Simulation summary

| Compound | Symmetry | Functional | Formation energy [eV atom⁻¹] | observed |
|---|---|---|---|---|
| rocksalt niobium mononitride | - | LAK | -1.00 | NbN (phase not stated): formation enthalpy -236.4 kJ/mol (298.15 K) |
| chalcopyrite cadmium silicon diarsenide | I-42d, No. 122 | AM05 | -0.12 | formation enthalpy -74.5 kJ/mol |
| HgIn2S4 (mercury thioindate) | Fd-3m, No. 227 | revTPSS | -0.49 | - |
| Ba4Ge3S9Cl2 | P6_3, No. 173 | HSE | -1.54 | - |
| Mo2S3 | P21/m | RPBE | -0.60 | formation enthalpy -407 kJ/mol (298 K) |
| C15 LaPt2 | Fd-3m, No. 227 | AM05 | -1.06 | - |
| γ-Si3N4 | Fd-3m | r2SCAN+D4 | -1.21 | formation enthalpy -776 kJ/mol (powder, oxide melt drop solution calorimetry) |
| BaMnF4 (barium manganese tetrafluoride) | Cmc2_1, No. 36 | revPBE+D3 | -3.09 | - |
| B11 ZrAg | P4/nmm | DFT-LDA | -0.16 | - |
| cubic lanthanum(III) oxide | Ia-3, No. 206 | PBE+D3 | -3.47 | La2O3 (P-3m1): formation enthalpy -1792 kJ/mol (powder, 298.15 K, assessed combustion and solution calorimetry) |
| corundum-type Co4Nb2O9 | - | GGA-PBEsol | -1.60 | - |
| Sr2(VO)3(SeO3)5 | Pnma | r2SCANh | -1.86 | - |
| HoN (holmium mononitride) | Fm-3m, No. 225 | rVV10 | -1.83 | formation enthalpy -356 kJ/mol (rock salt) |
| monoclinic potassium hexafluoroyttrate | - | revPBE+D3 | -3.36 | - |
| Mn15Si26 | I-42d, No. 122 | optB88-vdW | -0.30 | - |
| hexagonal Pd2Ge | P-62m, No. 189 | PBE0 | -0.71 | - |